1. diamond (carbon), -1.5% biaxial strain in the (001) plane: AIREBO (force field) volume 5.5 A^3/atom [measured: unstrained C (Fd-3m): volume 5.67 Å³/atom (303 K, diffraction)]
2. KLaZrTiO6 (I-4), +3% biaxial strain in the (001) plane, other dimensions held: r2SCAN energy relative to the unstrained structure 25.76 meV/atom, mean biaxial stress (tension positive) 10.31 GPa
3. KLaSn2O6 (P4/mmm), started as Cm: MACE-MPA-0+D3(BJ) (machine-learned potential) volume 13.6 A^3/atom
4. CdZnO2 (Pmc21, no. 26): SevenNet-l3i5 (machine-learned potential) GH 26.72 GPa, aggregate Young's modulus Y (VRH) 74.27 GPa, ν (Hill average) 0.390, polycrystalline P-wave velocity 4.981 km/s, transverse sound velocity vt of the polycrystalline aggregate 2.116 km/s, Debye temperature derived from elastic moduli 291.4 K
5. IrNiSi2 (Pmm2, no. 25), +1% biaxial strain in the (001) plane: optB88-vdW electronic density of states near the Fermi level (within about 0.2 eV) 0.287 states/eV per atom, average Fermi velocity 5.430 10⁵ m/s
6. HfSnO4 (Pmma, no. 51), -1.5% biaxial strain in the (100) plane: r2SCAN directional harmonic mean hole mass ⟨1/mh*⟩⁻¹ 3.911 m_0, energy relative to the unstrained structure 6.640 meV/atom, mean biaxial stress (tension positive) -3.557 GPa
7. GeSiO4 (Cmmm, no. 65): PBE calculated E_gap 3.40 eV
8. Ta5CN4 (R-3m, no. 166), at 4.5 GPa: PBEsol electronic density of states near the Fermi level (within about 0.2 eV) 0.370 states/eV per atom
9. zinc silicon nitride (P3m1, no. 156), -1.2% biaxial strain in the (0001) plane: GW (G₀W₀@PBE) calculated lowest direct band-gap energy E_dir 1.890 eV
10. PbSnPBi (R3m, no. 160): PET-MAD-S 1.6+D3(BJ) (machine-learned potential) wavenumber of the lowest-lying optical phonon at the Brillouin zone centre (negative if imaginary) 26.49 cm^-1
11. calcium lanthanum sulfide (I-42d, no. 122): WC calculated E_gap 1.92 eV [measured: CaLa2S4 (Th3P4 type, I-43d): band gap 2.7 eV (powder)]
12. In2GaAlN4 (I-4, no. 82), +4.5% shear strain between [100] and [001]: SevenNet-0 (machine-learned potential) energy relative to the unstrained structure 9.197 meV/atom, shear stress component 4.876 GPa
13. Cd3SeTe2 (P3m1, no. 156): PET-OMat-S+D3(BJ) (machine-learned potential) formation energy -0.41 eV/atom
14. GaBAs2 (P-4m2, no. 115), on the lattice of AlBAs2: PBE GH 64.04 GPa, aggregate Young's modulus Y (VRH) 153.8 GPa, stiffness matrix element C11 178.3 GPa, stiffness matrix element C12 23.22 GPa, stiffness matrix element C13 50.21 GPa
15. chromite (FeCr2O4), -1% uniaxial strain along [110]: PBEsol max. atomic spin moment ms 3.007 μ_B, energy relative to the unstrained structure 0.602 meV/atom, stress along the uniaxial loading direction (positive for tension) -1.954 GPa
16. In3Ga2AlAs6 (Cm, no. 8): r2SCAN calculated lowest direct band-gap energy E_dir 0.466 eV
17. Sn2NF4Cl (Pmmm, no. 47): LDA (remark: doubtful; without LO-TO splitting) ω_max(Γ) 784 cm^-1
18. ScBi2FeO6 (R3, no. 146): r2SCAN max. atomic spin moment ms 4.093 μ_B
19. La2RuAlO6 (P4/mmm, no. 123), at 4 GPa: PBE electronic density of states near the Fermi level (within about 0.2 eV) 0.277 states/eV per atom, electron spin polarization in an energy window around EF 1.54 %
20. CuInO2 (P4mm), on the lattice of CuGaO2: optB88-vdW calculated E_gap 0.00 eV
21. Si (Ia-3), -2% biaxial strain in the (001) plane: SCC-DFTB (tight binding) volume 18.0 A^3/atom [measured: unstrained Si (Ia-3): volume 18.26 Å³/atom (diffraction)]
22. rock-salt AgCl (Fm-3m), +1.6% uniaxial strain along [001]: GFN1-xTB (tight binding) energy relative to the unstrained structure 1.325 meV/atom, stress along the uniaxial loading direction (positive for tension) 1.199 GPa
23. As4S3Te3 (R3m, no. 160): LDA volume 23.1 A^3/atom
24. WMoS4 (P-6m2, no. 187), +0.5% biaxial strain in the (0001) plane: r2SCAN+rVV10 directional harmonic mean hole mass ⟨1/mh*⟩⁻¹ 0.686 m_0, energy relative to the unstrained structure 0.833 meV/atom, mean biaxial stress (tension positive) 1.468 GPa
25. InGa2AlP4 (Pm, no. 6), +1% uniaxial strain along [001]: PBE longest Ga–X distance (X = first-shell neighbor) 2.434 Å, strain averaged over the two transverse directions -0.229 %
26. L12 LuAl3 (Pm-3m), -1% biaxial strain in the (001) plane: PET-OMAD-S (machine-learned potential) (remark: without LO-TO splitting) ω_max(Γ) 278 cm^-1
27. LaNi2Si3 (P6/mmm, no. 191): PET-OMat-S (machine-learned potential) compression modulus 120 GPa
28. NiAs-type MoN (P63/mmc): PBE electronic density of states near the Fermi level (within about 0.2 eV) 0.834 states/eV per atom, average Fermi velocity 3.510 10⁵ m/s
29. Cd2AgIn (F-43m, no. 216): vdW-DF-C09 volume 20.4 A^3/atom
30. SiSn (Imm2, no. 44), -1.2% biaxial strain in the (001) plane: MACE-MPA-0 (machine-learned potential) energy relative to the unstrained structure 1.671 meV/atom, mean biaxial stress (tension positive) -0.821 GPa
31. MgZnO2 (P4/mmm, no. 123), -2.25% biaxial strain in the (100) plane, other dimensions held: PBE energy relative to the unstrained structure 13.32 meV/atom, mean biaxial stress (tension positive) -9.665 GPa
32. Ba2NiSe3O9 (P-1, no. 2): PBE+U volume 17.1 A^3/atom